| crystal | space group | case | theory | remark | result | measured |
|---|---|---|---|---|---|---|
| orthorhombic SnGe<sub>11</sub> | C222 | neutral germanium vacancy (VGe) (site 2 of 5), 24-atom cell | DFT (r2SCAN) | - | density of states within about 0.4 eV of the Fermi level 0.194 states/eV per atom | - |
| tetragonal MoRhPt | I4mm | - | MACE-MPA-0 (machine-learned potential) | - | volume 15.2 Å³ per atom | - |
| monoclinic HfZn<sub>3</sub>Al<sub>2</sub>Ga | C2/m | - | DFT (r2SCAN) | - | density of states within about 0.4 eV of the Fermi level 0.291 states/eV per atom; shear modulus (Hill average) 54.15 GPa; Young's modulus (Hill average) 134.9 GPa; energy of mixing from HfZn3Ga3 and HfZn3Al3 in the R-3m structure -4.057 meV/atom; Poisson's ratio (Hill average) 0.246; longitudinal speed of sound in a polycrystal 4.917 km/s | - |
| tetragonal RbMgAgTe<sub>2</sub> | I-4m2 | - | HISS+SOC | - | electron effective mass 0.19 electron masses | - |
| orthorhombic FeAl<sub>6</sub> | Cmcm | - | r2SCAN+rVV10+SOC | - | density of states within about 0.4 eV of the Fermi level 0.307 states/eV per atom | - |
| trigonal SnGe<sub>14</sub>Si | P3m1 | - | LAK | doubtful: it includes the strain energy of another functional's geometry | formation energy 0.06 eV per atom | - |
| tetragonal In<sub>2</sub>PbF<sub>4</sub> | I4/mmm | two-dimensional (2D) nanosheet, 2 layers | vdW-DF3-opt1 | - | electron affinity 3.45 eV | - |
| tetragonal NbPd<sub>2</sub>Al<sub>3</sub> | P4/mmm | (101) surface plane, 8.5 Å film | PET-OMat-S (machine-learned potential) | - | surface energy 1.64 J/m² | - |
| hexagonal Ca<sub>3</sub>RhGa<sub>3</sub>Ge<sub>2</sub> | P-62m | (10-10) surface plane, 5.9 Å film | DFT (r2SCAN) | - | work function 3.39 eV | - |
| cubic HfMnIr<sub>2</sub> | Fm-3m | (110) surface plane, 8.9 Å film | v2-sregTM | - | work function 4.60 eV | - |
| Co2HfCSi | Cmcm | neutral Hf-on-Co antisite, 30-atom cell, from the pure elements | r2SCAN+rVV10 | - | formation energy 1.92 eV | - |
| tetragonal La<sub>2</sub>Cr<sub>2</sub>CSi<sub>2</sub> | I4/mmm | antimony incorporated on the silicon sublattice (SbSi), 10% Sb | DFT (r2SCAN) | - | density of states within about 0.4 eV of the Fermi level 0.774 states/eV per atom | - |
| rhombohedral CaLa<sub>2</sub>Ir | R-3m | (11-20) surface plane, 8.3 Å film | DFT (PBEsol) | - | surface energy 0.86 J/m² | - |
| trigonal Ag<sub>7</sub>Cu<sub>2</sub> | P-3m1 | lead incorporated on the silver sublattice (PbAg) (site 2 of 4), 1 in 28 | hybrid DFT (HSE06) | doubtful: it includes the strain energy of another functional's geometry | substitution energy 0.35 eV | - |
| monoclinic FeCoSb<sub>4</sub> | P2/m | neutral cobalt antisite on the iron site (CoFe), 24-atom cell, from the pure elements | MACE-MPA-0 (machine-learned potential) | - | formation energy -0.37 eV | - |
| hexagonal UPtSn | P-62m | - | MACE-MPA-0 (machine-learned potential) | - | volume 22.1 Å³ per atom | UPtSn (F-43m): volume 24.14 Å³/atom (diffraction) |